Computed values

1. CsSbF6 (space group R-3): LDA mean atomic volume 16.1 A^3/atom [experiment: volume = 18.62 Å³/atom (diffraction)]